DFT results

MACE-MPA-0 (machine-learned potential) gives NiGe2 (nickel digermanide) in Cmce (+2% biaxial strain in the (010) plane, other dimensions held) a strain energy per atom of 9.006 meV atom⁻¹ and an average of the two in-plane principal stresses (tension taken as positive) of 4.442 GPa.
PBEsol predicts that Ga2SeS in P2/m (-0.5% uniaxial strain along [010]) has a hole effective mass mh* harmonically averaged over directions of 0.553 m_0, a strain energy per atom of 0.160 meV atom⁻¹ and a uniaxial normal stress (compression negative) of -0.431 GPa.
Experimentally, unstrained CeN (NaCl type, Fm-3m) has a = 5.01 Å. Experimentally, unstrained CeN (cubic, Fm-3m) has a density of 8.09 g/cm³ (theoretical density). r2SCAN predicts that B1 cerium mononitride (-0.5% biaxial strain in the (111) plane) has a lattice constant a of 5.026 angstrom, a density ρ of 8.063 g/cm³, an avg. NN distance rNN of 2.513 angstrom, a shortest bond length from N to its first coordination sphere of 2.513 angstrom, a longest N–neighbour distance in the first coordination sphere of 2.513 angstrom and a strain perpendicular to the (111) plane of 0.423 %.
In the lab, unstrained HfSiO4 (I41/amd) shows a volume of 10.73 Å³/atom (diffraction). r2SCAN gives HfSiO4 (hafnium orthosilicate) in F-43m (+1.2% uniaxial strain along [110]) a cell volume per atom of 23.0 Å³/atom.